Simulation summary

When VGa₃ [I4/mmm] is calculated with PBE, the V/N is 14.9 Å3/atom.
When beta-digallium triselenide [Cc] is calculated with HSE06, the calculated minimum direct band gap is 2.12 eV. When Ga2Se3 (Cc) is measured, the band gap is 2.28 eV (optical absorption edge).
We ran r2SCAN+rVV10 on C54 RuAl₂ and found that its calculated energy band gap is 0.17 eV. Experiment gives it a band gap of 0.3 eV (polycrystal, 95% dense, Arrhenius fit of resistivity above 500 K).
We ran HSE06 on aluminum nitride [P6₃/mmc] and found that its calculated minimum direct band gap is 6.93 eV, its density ρ is 4.11 g/cc and its energy relative to competing phases is 231 meV per atom. When AlN (2H, P63mc) is measured, the density is 3.26 g/cm³. When AlN (F-43m) is measured, the smallest direct gap is 5.93 eV (film, spectroscopic ellipsometry).
When RhPtSn [Pnma] is calculated with r²SCAN, the formation energy from the elements is -0.38 eV atom⁻¹.
We ran G0W0 from r2SCAN (with r2SCAN's spin-orbit coupling added) on Cs₂AuF [Pmmm] and found that its calculated minimum direct band gap (G0W0+SOC) is 3.34 eV and its calculated offset of the smallest direct gap above the band gap in G0W0 with SOC is 0.01 eV.
When cadmium pyroniobate [Ima2] is calculated with r²SCAN, the formation energy from the elements is -2.35 eV atom⁻¹.
When Ca2Sn [Pnma] is calculated with r2SCAN+rVV10, the electron effective mass m* is 0.30 mₑ.